C4HClN2S2 (P21/c): calculated and measured properties

### Volume
| source | value | notes |
|---|---|---|
| experiment | 16.40 Å³/atom | 100 K, diffraction |
| rVV10 | 15.99 Å³/atom | calculated |
| r2SCAN+D3(BJ) | 16.16 Å³/atom | calculated |
| HSE06+D3(BJ) | 16.32 Å³/atom | calculated |
| PET-OMat-S+D3(BJ) (machine-learned potential) | 16.44 Å³/atom | calculated |
| vdW-DF2 | 17.2 Å³/atom | calculated |
| r2SCAN+rVV10 | 15.92 Å³/atom | calculated |
| DFT-LDA | 14.75 Å³/atom | calculated |